cubic Sc4Os7Ge6 (Im-3m) was studied in r²SCAN, where its calculated bandgap equals 0.00 eV.
orthorhombic LaCo2NiB2 (Cmmm) was studied in PBEsol, where its mass density equals 8.35 g/cm3 and its density of states at the Fermi energy equals 0.36 per eV per atom.
Within r2SCAN+rVV10, monoclinic lithium metazirconate is found to have a ΔHf of -3.00 eV/atom. Experiment gives it a formation enthalpy of -3.0442 eV/atom (298 K).
rhombohedral LuPaO4 (R-3m) was studied in r²SCAN, where its static dielectric constant κ equals 21.5.
Within HSE06, tetragonal Zn2SeCl2 (I-4m2) is found to have a calculated bandgap of 3.65 eV.
Ba3N (P63/mcm) was studied in r2SCAN+rVV10, where its ΔHf equals -0.48 eV/atom.
Within an independent-particle absorption spectrum (r2SCAN+rVV10, shifted to HSE06's gap), monoclinic NaSbSe2 (C2/c) is found to have a Δn at 589 nm of 0.535, a refractive index at 589 nm of 3.71 and a calculated blueshift of the optical absorption onset from the electronic band gap of 0.32 eV.
Within G₀W₀@r2SCAN, LiZn2BO4 (Pc) is found to have a smallest vertical quasi-particle gap at the G₀W₀ level with an r²SCAN reference of 5.64 eV and a minimum direct gap minus fundamental gap from G0W0 on top of r2SCAN of 0.00 eV.
Within strained cells' stresses (r2SCAN+rVV10), monoclinic PdPtSBr2 (Cm) (temperature: 300, bands: hse06, carriers: electrons, doping: 19) is found to have an input longitudinal modulus for the AMSET calculation of 52 GPa.
Within r²SCAN, orthorhombic CeNi4Ga (Cmmm) is found to have a ΔHf of -0.44 eV/atom.
tetragonal Na3BN2 (I4/mmm) was studied in a calculation of effective masses (r2SCAN on HSE06's structure, without spin-orbit coupling), where its lowest hole effective mass in any crystal direction equals 2.23 mₑ, its largest principal effective mass of holes equals 6.35 mₑ, its separation ΔE between the top valence band and the next lower band at the hole band edge equals 0.77 eV, its min[E_CB2(k) − E_CB1(k)] for k near the CBM (r2SCAN) equals 3.14 eV and its minimum splitting between the top two valence bands near the VBM equals 0.00 eV.
Within r²SCAN, Fe3ZnAl2 (C2/m) is found to have a ΔHf of -0.18 eV/atom.
Within at 0 K, r2SCAN, rhombohedral K3AsSeS3 (R3c) is found to have a largest clamped electro-optic coefficient of 6.61 pm/V, a largest product of refractive index cubed and clamped Pockels coefficient of 48.8 pm/V and a max. n³r^S/ε (ε parallel to the field) of 6.25 pm/V.
β-tellurium(VI) oxide was studied in HSE06, where its calculated bandgap equals 3.01 eV. In experiments on TeO3 (R-3c), the band gap is 3.25 eV (VF3-type rhombohedral (phase I, beta-TeO3), powder).
monoclinic LiBeI3 (C2/m) was studied in r2SCAN+rVV10, where its volume per atom equals 32.4 Å³/atom.
Within optB86b-vdW, CaTe3 (P21/m) is found to have a total magnetic moment per atom of 0.00 μ_B/atom.